Computed values

At the PET-MAD-S 1.6 (machine-learned potential) level, TaWMo₃P₅ (space group P3m1) shows a softest optical mode frequency at q = 0 (negative if unstable) of 80.80 1/cm. According to PBEsol, MgCdNF (space group P3m1) (remark: without LO-TO splitting) has an ω_max(Γ) of 562 1/cm. According to PBE, TiNbGa2 (space group Pmmm) (-2.25% biaxial strain in the (001) plane) has a DOS near E_F (about ±0.2 eV) of 0.488 states/eV per atom, an avg. Fermi velocity v_F of 4.850 10⁵ m/s, an energy relative to the unstrained structure of 13.34 meV atom⁻¹ and a mean in-plane stress σ_∥ (positive = tensile) of -5.952 GPa. According to GLLB-SC, a nanosheet of InGaSe₂ (+3% biaxial strain in its plane) has a calculated min. direct gap of 2.348 eV. According to PBE, TiAlNb₅Ru₇ (space group Amm2) has a maximum distance from Nb to its first-shell neighbors of 3.351 Å. According to PET-OMat-S (machine-learned potential), Si₅GeN₈ (space group Pm) (+3% biaxial strain in the (001) plane, other dimensions held) has an energy relative to the unstrained structure of 30.29 meV atom⁻¹ and a mean in-plane stress σ_∥ (positive = tensile) of 13.90 GPa. At the LDA level, cuprite cuprous oxide shows a volume of 12.2 Å^3/atom. Measurements on it find a volume of 12.97 Å³/atom (diffraction). At the AM05 level, Cd₂SSe (space group P-4m2) shows a volume of 26.3 Å^3/atom. According to PBEsol, BaSrTi2O6 (space group Imm2) has a calculated band gap of 2.12 eV. As measured, BaSrTi2O6 (alloy, Pm-3m) has a band gap of 3.46 eV (film, optical absorption edge). At the PBEsol level, elpasolite-type Cs₂AgInF₆ (-1.5% uniaxial strain along [001]) (remark: doubtful) shows a harmonic average of the effective mass of holes over crystal directions of 1.820 m0. At the PBE level, Li₂MnCoP₂ (space group P-4m2) (+1% biaxial strain in the (001) plane) shows a softest optical mode frequency at q = 0 (negative if unstable) of 227.0 1/cm. At the PBE level, AuCuFe₂Sb₂ (space group P-4m2) shows an E_f of 0.19 eV/atom. At the MACE-MPA-0 (machine-learned potential) level, a nanosheet of In₂GaSe₃ (+1% uniaxial strain along a shortest lattice vector, other dimensions held) shows an energy relative to the unstrained structure of 0.608 meV atom⁻¹ and a uniaxial membrane stress (negative in compression) of 0.556 N/m. According to PBEsol, Ga₅Sb₄As (space group R3m) has a volume of 27.4 Å^3/atom. At the r2SCAN+rVV10 level, TiSnS₄ (space group P-3m1) (+1.6% biaxial strain in the (0001) plane) shows a softest optical mode frequency at q = 0 (negative if unstable) of 29.18 1/cm. At the PBEsol level, Co2FeAl (space group Fm-3m) shows an avg. Fermi velocity v_F of 5.974 10⁵ m/s and a highest spin moment of any atom of 2.689 μB. In the lab, CoFe0.5Al0.5 (Pm-3m) shows an ordered moment of 2.68 μB (film, 10 nm, for Fe, 300 K, XMCD sum rules). At the GFN1-xTB (tight binding) level, Ti₃SiO₈ (space group C2/m) (+1.6% biaxial strain in the (001) plane, other dimensions held) shows a calculated min. direct gap of 1.455 eV. At the HSE06@PBE level, Ga₃Al₃P₄As₂ (space group Pmm2) (-1% uniaxial strain along [010]) shows a calculated band gap of 2.02 eV. According to PET-MAD-S 1.6 (machine-learned potential), LaYPt₄Ga₄ (space group P4mm) has a softest optical mode frequency at q = 0 (negative if unstable) of 37.65 1/cm. At the revTPSS level, a sheet of WMoTe4 (-1.2% biaxial strain in its plane) shows a harmonic average of the effective mass of holes over crystal directions of 0.575 m0. According to MACE-MPA-0 (machine-learned potential), scheelite calcium tungstate (-1% biaxial strain in the (001) plane) has a volume of 13.5 Å^3/atom. In experiments on unstrained CaWO4 (I41/a), the volume is 13.04 Å³/atom (298 K, diffraction). According to r2SCAN, Rb₅AgTe₃ (space group P-62m) (at 2 GPa) has an a of 9.450 Å, a cell parameter along the c axis of 4.808 Å, a density of 4.099 g cm⁻³, an avg. NN distance r_NN of 3.186 Å, a shortest Te–neighbor distance in the first coordination shell of 2.767 Å and a maximum distance from Te to its first-shell neighbors of 2.767 Å. At the SevenNet-0 (machine-learned potential) level, Pb₆OS₅ (space group C2/m) (remark: without LO-TO splitting) shows an ω_max(Γ) of 267 1/cm. According to PBEsol, LiCdPdSn (space group F-43m) has a DOS near E_F (about ±0.2 eV) of 0.252 states/eV per atom, an avg. Fermi velocity v_F of 10.20 10⁵ m/s, a shear modulus (VRH average) of 29.21 GPa, a Young's modulus (Voigt–Reuss–Hill average) of 78.75 GPa, an elastic stiffness c11 of 100.3 GPa and an elastic stiffness c12 of 79.47 GPa. According to PBEsol, a nanosheet of vanadium disulfide (+1.5% uniaxial strain in its plane, at right angles to a shortest lattice vector) has a net magnetization of 0.29 μB per atom. According to PBE, LaMn₉Si₂ (space group I4₁/amd) has an E_f of -0.10 eV/atom. At the PBE level, TiWAl₆ (space group P4/mmm) (-2.4% biaxial strain in the (001) plane, other dimensions held) shows a DOS near E_F (about ±0.2 eV) of 0.302 states/eV per atom, an energy relative to the unstrained structure of 19.61 meV atom⁻¹ and a mean in-plane stress σ_∥ (positive = tensile) of -8.903 GPa. According to rev-vdW-DF2, WTiSe₄ (space group P-6m2) has a volume of 21.2 Å^3/atom. At the PBE0@PBE level, MgHgAl₄O₈ (space group F-43m) shows a calculated min. direct gap of 4.821 eV. According to PBE+D3(BJ), Pt2TeSe3 (space group P2/m) (+2% biaxial strain in the (001) plane) has an energy relative to the unstrained structure of 9.159 meV atom⁻¹ and a mean in-plane stress σ_∥ (positive = tensile) of 3.497 GPa. According to PBE+D3(BJ), Mo₂S₂SeTe (space group P3m1) (-2.4% biaxial strain in the (0001) plane) has an a of 3.180 Å, a cell parameter along the c axis of 12.73 Å, a density of 6.887 g cm⁻³, an avg. NN distance r_NN of 2.484 Å, a shortest Te–neighbor distance in the first coordination shell of 2.686 Å and a maximum distance from Te to its first-shell neighbors of 2.686 Å. According to PBE, MgCu₂ (space group I4/mmm) (+1.5% uniaxial strain along [100]) has a DOS near E_F (about ±0.2 eV) of 0.323 states/eV per atom, an avg. Fermi velocity v_F of 10.40 10⁵ m/s and a uniaxial stress (tension positive) of -0.338 GPa.